Computed values

* potassium sulphide (space group P6₃/mmc): r²SCAN+rVV10 formation energy -1.23 eV per atom [lab value: K2S (Fm-3m): formation enthalpy -380.6 kJ/mol (powder, 298.15 K, National Bureau of Standards selected value from evaluated thermochemical measurements)]
* CrGeIrO₆ (space group P4₂nm): r²SCAN+U formation energy -1.68 eV per atom
* Sr-Au-Bi compound Sr₃Au₈Bi (space group R3m): r2SCAN formation energy -0.55 eV per atom
* Ta2W3Mo (space group Cmmm): r2SCAN formation energy -0.10 eV per atom
* Sr-Mg-Ag compound SrMg₅Ag₂ (space group Immm): r2SCAN formation energy -0.15 eV per atom
* Ca-Zn-Sn compound Ca₃Zn₂Sn₄ (space group C2/m): r2SCAN formation energy -0.54 eV per atom
* Sr-Mg-Zn compound SrMgZn₄ (space group F4̄3m): r2SCAN formation energy -0.13 eV per atom
* Y4RhPd2 (space group R-3m): r2SCAN formation energy -0.74 eV per atom
* Ca-Rh-Pd compound Ca₅RhPd₄ (space group P4/mmm): r2SCAN formation energy -0.58 eV per atom
* La-Pt-Zn-Al compound La₂Pt₄ZnAl₃ (space group P4̄m2): r2SCAN formation energy -1.11 eV per atom
* Tl2PbBeCl6 (space group R3): r²SCAN+rVV10 formation energy -1.35 eV per atom
* Sr₂Cu₃ZnAs₄ (strontium copper zinc arsenide) (space group P4̄m2): r2SCAN formation energy -0.64 eV per atom